* C$_{28}$H$_{18}$N$_2$O$_2$ (P2$_1$/c), at 3 GPa: r²SCAN+D4 V/N 8.1 Å3/atom; vs measured: C28H18N2O2 (P21/c) at ambient pressure: volume = 9.75 Å³/atom (296 K, diffraction)
* W$_2$Se$_3$I$_2$Br$_2$ (P1): r²SCAN+rVV10 mean density of states in a window of roughly ±0.4 eV centred on E$_F$ 0.512 states/eV per atom